## CoOsO4 in C2/m
DFT-r2SCAN results
energy above the convex hull of competing phases: 21 meV atom⁻¹

## rhombohedral WSc6O12 in #148
an optimally tuned hybrid with spin-orbit coupling results
computed bandgap: 5.23 eV

## tetragonal Al6ZnAs4S4 in #119
r2SCAN+rVV10 results
mean atomic volume: 22.1 Å^3/atom

## ZrSnO4 in Cmmm, ion: O, by: vacancy, directions: 1
a search for hops corrected in HSE06 (with a learned potential, which alone relaxed some or all structures) results
remark: here with no correction for the supercell's size
O vacancy migration barrier along the lowest-energy path (HSE06): 1.31 eV

## tetragonal GaPd2LiSe4 in #129
DFT-r2SCAN results
magnetization M: 0.00 μB/atom

## MgZn4Se5 in Imm2
HSEsol results
formation enthalpy: -0.95 eV atom⁻¹

## Ti7In2Ga2B8 in P-3m1
DFT-r2SCAN results
density: 5.67 g/cc
energy above the convex hull of competing phases: 45 meV atom⁻¹
energy of cohesion: 5.70 eV atom⁻¹
D(EF): 0.32 per eV per atom

## triclinic Zn7Cd5Se8S4 in #1
DFT-r2SCAN results
formation enthalpy: -0.83 eV atom⁻¹

## orthorhombic Ba2C20F3 in #47
DFT-r2SCAN results
formation enthalpy: -0.72 eV atom⁻¹

## cubic ordered RuGa0.5Al0.5 in #225
DFT-r2SCAN results
mean atomic volume: 13.4 Å^3/atom

## tetragonal Co4Sr10N9 in #85
DFT-r2SCAN results
G: 28 GPa
Young's modulus: 71 GPa

## Ca2Sn5Te8 in P4/mmm
r2SCAN+rVV10 results
formation enthalpy: -0.63 eV atom⁻¹

## β-magnesium molybdate in #12
r2SCANh results
magnetization M: 0.00 μB/atom

## tetragonal InCo2Th2 in #127
DFT-r2SCAN results
density: 10.58 g/cc
energy of cohesion: 5.02 eV atom⁻¹
D(EF): 0.693 per eV per atom

## tetragonal Pt2LaSi2 in #129
DFT-r2SCAN results
density: 10.62 g/cc
energy above the convex hull of competing phases: -83 meV atom⁻¹
energy of cohesion: 6.11 eV atom⁻¹
D(EF): 0.49 per eV per atom

## tetragonal V3CrZn4Mg24O32 in #139
r2SCAN+U results
remark: the magnetic order is undecided
magnetization M: 0.02 μB/atom

## tetragonal Nb5Sb4 in #87
DFT-r2SCAN results
mean atomic volume: 21.5 Å^3/atom
experimental value: volume 21.02 Å³/atom (diffraction)

## trigonal magnesium metaniobate (MgNb2O6) in #162
DFT-HSE06 results
mean atomic volume: 11.6 Å^3/atom
experimental value: MgNb2O6 (Pbcn): volume 11.31 Å³/atom (diffraction)

## trigonal AlGeTe in #164
r2SCAN+D4 results
mean atomic volume: 28.4 Å^3/atom

## orthorhombic Y5Ge4Te in #59
DFT-PBEsol results
incompressibility: 80 GPa

## hexagonal Hf14Ge3N12 in #187
DFT-r2SCAN results
incompressibility: 228 GPa

## rhombohedral Cr2Sc2GeO11 in #148
r2SCAN+rVV10 results
G: 25 GPa
Young's modulus: 63 GPa

## NdNiSi2 in Cmcm, (100) surface, no spin
DFT-r2SCAN results
E_vac − EF: 3.95 eV

## hexagonal Ni12Ti3Sc in #187
DFT-r2SCAN results
density: 7.99 g/cc
energy above the convex hull of competing phases: 5 meV atom⁻¹
energy of cohesion: 5.06 eV atom⁻¹
D(EF): 0.51 per eV per atom